With r2SCAN meta-GGA, we obtain for Mo₄V₃W₄ in C2/m, monoclinic an average net Bader charge per V atom of 0.73 e, an average net Bader charge per W atom of -0.38 e and an average net Bader charge per Mo atom of -0.17 e.

When K4OBr2 (I4/mmm) is measured, the volume is 31.25 Å³/atom (diffraction). With r2SCAN+rVV10, we obtain for K4OBr2 in I4/mmm a volume of 30.4 Å3/atom.